Calculated properties

Task: estimate the PBE result for L10 FeNi (P4/mmm, tetragonal).
Answer: density 8.410 g/cm³, mean distance to the nearest neighbour 2.514 Å, mean distance from Ni to its 12 nearest neighbours 2.519 Å and mean distance from Fe to its 12 nearest neighbours 2.519 Å
As measured, FeNi (tetrataenite, P4/mmm) has a density of 8.28 g/cm³.

Q: What does PBEsol give for Li4C2PN3 (Amm2, orthorhombic)?
A: The density is 1.442 g/cm³, the mean distance to the nearest neighbour is 1.607 Å, the lattice constant a is 5.690 Å, the lattice constant b is 5.631 Å, the lattice constant c is 8.967 Å and the mean distance from N to its nearest neighbour is 1.234 Å.

Task: estimate the r2SCAN result for Ta3NbW4 (Pmmm, orthorhombic).
Answer: density 16.86 g/cm³, mean distance to the nearest neighbour 2.777 Å, lattice constant a 3.225 Å, lattice constant b 4.536 Å, lattice constant c 9.227 Å and mean distance from W to its 8 nearest neighbours 2.789 Å

Q: What does PBEsol give for SrPb2F6 (P-3m1, trigonal)?
A: The density is 6.800 g/cm³, the mean distance to the nearest neighbour is 2.516 Å, the lattice constant a is 4.140 Å and the mean distance from Pb to its 8 nearest neighbours is 2.547 Å.

Q: What does PBEsol give for BaSrZrTiO6 (Pmmm, orthorhombic)?
A: The density is 5.773 g/cm³, the mean distance to the nearest neighbour is 2.156 Å, the lattice constant a is 4.067 Å, the lattice constant b is 5.702 Å, the lattice constant c is 5.707 Å and the mean distance from Ba to its 12 nearest neighbours is 2.872 Å.

Q: What does PBE give for tetragonal strontium titanium trioxide (I4/mcm, tetragonal)?
A: The density is 4.984 g/cm³, the mean distance to the nearest neighbour is 2.114 Å, the lattice constant a is 5.564 Å, the lattice constant c is 7.900 Å and the mean distance from Ti to its 6 nearest neighbours is 1.974 Å.
As measured, it has a = 5.51, c = 7.798 Å (tetragonal, below 105 K). As measured, SrTiO3 (Pm-3m) has a density of 5.13 g/cm³ (specific gravity).

Q: What does PBE give for SrPbZrTiO6 (I-4, tetragonal)?
A: The density is 6.617 g/cm³, the mean distance to the nearest neighbour is 2.129 Å, the lattice constant a is 5.703 Å, the lattice constant c is 8.177 Å, the mean distance from Sr to its 12 nearest neighbours is 2.871 Å and the mean distance from Pb to its 12 nearest neighbours is 2.873 Å.

Q: What does PBE+D3(BJ) give for Nb4S5Te3 (Cm, monoclinic)?
A: The density is 5.963 g/cm³, the mean distance to the nearest neighbour is 2.539 Å, the lattice constant a is 25.95 Å, the lattice constant b is 3.358 Å, the lattice constant c is 5.890 Å and the β of the conventional cell is 96.90 °.

Q: What does PBEsol give for Li5ReO6 (C2/m)?
A: The density is 5.127 g/cm³, the mean distance to the nearest neighbour is 1.957 Å, the lattice constant a is 5.030 Å, the lattice constant b is 8.684 Å, the lattice constant c is 5.000 Å and the β of the conventional cell is 109.9 °.
Measurements on it find a = 5.068, b = 8.732, c = 5.029 Å (on the paper's own axes).

Q: What does PBEsol give for In3GaSb3P (R3m, rhombohedral)?
A: The density is 5.500 g/cm³, the mean distance to the nearest neighbour is 2.585 Å, the lattice constant a is 8.865 Å, the lattice constant c is 10.78 Å, the mean distance from P to its 4 nearest neighbours is 2.564 Å and the mean distance from Sb to its 4 nearest neighbours is 2.762 Å.

Task: estimate the r2SCAN result for HfTi2VO8 (Cm, monoclinic).
Answer: density 5.033 g/cm³, mean distance to the nearest neighbour 1.863 Å, lattice constant a 12.42 Å, lattice constant b 3.801 Å, lattice constant c 6.623 Å and β of the conventional cell 107.0 °

Task: estimate the PBEsol result for Sn2GeSiO8 (I-4, tetragonal).
Answer: density 6.395 g/cm³, mean distance to the nearest neighbour 1.787 Å, lattice constant a 4.757 Å, lattice constant c 10.70 Å and mean distance from Sn to its 8 nearest neighbours 2.199 Å

Task: estimate the PBE result for GeTiO3 (R-3, rhombohedral).
Answer: density 3.569 g/cm³, mean distance to the nearest neighbour 1.920 Å, lattice constant a 5.043 Å, lattice constant c 21.35 Å and mean distance from Ge to its 6 nearest neighbours 2.721 Å

Task: estimate the PBE result for MgSc4In2HfO12 (C2, monoclinic).
Answer: density 4.595 g/cm³, mean distance to the nearest neighbour 2.015 Å, lattice constant a 11.73 Å, lattice constant b 9.225 Å, lattice constant c 5.839 Å and β of the conventional cell 113.1 °

Task: estimate the PBEsol result for Co2LiCuO8 (Immm, orthorhombic).
Answer: density 4.814 g/cm³, mean distance to the nearest neighbour 1.817 Å, lattice constant a 5.660 Å, lattice constant b 6.071 Å, lattice constant c 6.350 Å and mean distance from Cu to its 6 nearest neighbours 1.925 Å

Q: What does PBEsol give for Al3InGaP3As2 (Pm)?
A: The density is 3.789 g/cm³, the mean distance to the nearest neighbour is 2.409 Å, the lattice constant a is 6.879 Å, the lattice constant b is 3.987 Å, the lattice constant c is 16.40 Å and the β of the conventional cell is 97.93 °.

Q: What does PBE give for SrGa4 (I4/mmm, tetragonal)?
A: The density is 5.518 g/cm³, the mean distance to the nearest neighbour is 2.777 Å, the lattice constant a is 4.510 Å, the lattice constant c is 10.85 Å and the mean distance from Ga to its 4 nearest neighbours is 2.658 Å.
In experiments on SrGa4 (I4/mmm), a = 4.447, c = 10.73 Å (120 K, diffraction).

Q: What does r2SCAN give for Al2HfMoO8 (Cm, monoclinic)?
A: The density is 5.319 g/cm³, the mean distance to the nearest neighbour is 1.827 Å, the lattice constant a is 12.21 Å, the lattice constant b is 3.786 Å, the lattice constant c is 6.456 Å and the β of the conventional cell is 107.3 °.

Task: estimate the PBEsol result for Zn4SeS3 (P-43m, cubic).
Answer: density 4.532 g/cm³, mean distance to the nearest neighbour 2.341 Å, lattice constant a 5.429 Å, mean distance from S to its 4 nearest neighbours 2.331 Å and mean distance from Se to its 4 nearest neighbours 2.413 Å

Q: What does PBE give for Ga2AlInSb4 (Pm, monoclinic)?
A: The density is 5.038 g/cm³, the mean distance to the nearest neighbour is 2.712 Å, the mean distance from Al to its 4 nearest neighbours is 2.698 Å and the mean distance from In to its 4 nearest neighbours is 2.832 Å.

Q: What does PBEsol give for ZrTi2N3 (C2/c)?
A: The density is 6.205 g/cm³, the mean distance to the nearest neighbour is 2.122 Å, the lattice constant a is 5.315 Å, the lattice constant b is 9.211 Å, the lattice constant c is 5.307 Å and the β of the conventional cell is 109.4 °.

Q: What does PBEsol give for Al3InPAs3 (Amm2, orthorhombic)?
A: The density is 3.992 g/cm³, the mean distance to the nearest neighbour is 2.434 Å, the lattice constant a is 4.057 Å, the lattice constant b is 8.089 Å, the lattice constant c is 11.45 Å and the mean distance from In to its 4 nearest neighbours is 2.564 Å.

Q: What does PBEsol give for In3AlO6 (R3)?
A: The density is 6.710 g/cm³, the mean distance to the nearest neighbour is 1.996 Å, the lattice constant a is 5.337 Å, the lattice constant c is 14.07 Å and the mean distance from In to its 6 nearest neighbours is 2.194 Å.

Q: What does PBEsol give for Hf2InN3 (Immm, orthorhombic)?
A: The density is 11.98 g/cm³, the mean distance to the nearest neighbour is 2.261 Å, the lattice constant a is 3.193 Å, the lattice constant b is 4.531 Å, the lattice constant c is 9.845 Å and the mean distance from Hf to its 6 nearest neighbours is 2.273 Å.

Q: What does PBE give for Hg3Zn3Se3TeS2 (P31m, trigonal)?
A: The density is 6.384 g/cm³, the mean distance to the nearest neighbour is 2.514 Å, the lattice constant a is 7.265 Å, the lattice constant c is 6.979 Å, the mean distance from Te to its 4 nearest neighbours is 2.754 Å and the mean distance from S to its 4 nearest neighbours is 2.467 Å.

Q: What does PBEsol give for InGa3N2As2 (Fmm2)?
A: The density is 5.961 g/cm³, the mean distance to the nearest neighbour is 2.144 Å, the lattice constant a is 7.190 Å, the lattice constant b is 7.444 Å, the lattice constant c is 10.45 Å and the mean distance from Ga to its 2 nearest neighbours is 2.039 Å.

Task: estimate the PBEsol result for MnCoB2 (Pmc2_1, orthorhombic).
Answer: density 7.199 g/cm³, mean distance to the nearest neighbour 1.955 Å, lattice constant a 2.998 Å, lattice constant b 3.952 Å, lattice constant c 5.276 Å and mean distance from Co to its 7 nearest neighbours 2.119 Å

Q: What does PBEsol give for SrMgO4 (P2_1/c, monoclinic)?
A: The density is 4.091 g/cm³, the mean distance to the nearest neighbour is 1.736 Å, the lattice constant a is 5.143 Å, the lattice constant b is 4.937 Å, the lattice constant c is 5.628 Å and the β of the conventional cell is 91.85 °.

Task: estimate the PBE result for SnGeO4 (P2).
Answer: density 4.362 g/cm³, mean distance to the nearest neighbour 1.825 Å, lattice constant a 6.087 Å, lattice constant b 5.291 Å, lattice constant c 9.056 Å and β of the conventional cell 91.41 °

Task: estimate the PBEsol result for zirconium titanate (I4_1md, tetragonal).
Answer: density 4.875 g/cm³, mean distance to the nearest neighbour 1.965 Å, lattice constant a 6.684 Å, lattice constant c 6.193 Å and mean distance from Zr to its 6 nearest neighbours 2.084 Å
Measurements on ZrTiO4 (orthorhombic, Pbcn) find a density of 5.15 g/cm³ (theoretical density from unit cell).

Q: What does PBE give for Zn4SnGe3O12 (Cm, monoclinic)?
A: The density is 4.400 g/cm³, the mean distance to the nearest neighbour is 1.839 Å, the lattice constant a is 14.28 Å, the lattice constant b is 5.833 Å, the lattice constant c is 10.05 Å and the β of the conventional cell is 134.6 °.

Task: estimate the PBEsol result for Zr3Cu3PdSi2 (P-62m, hexagonal).
Answer: density 7.393 g/cm³, mean distance to the nearest neighbour 2.506 Å, lattice constant a 6.404 Å, lattice constant c 3.964 Å, mean distance from Cu to its 9 nearest neighbours 2.727 Å and mean distance from Pd to its 9 nearest neighbours 2.595 Å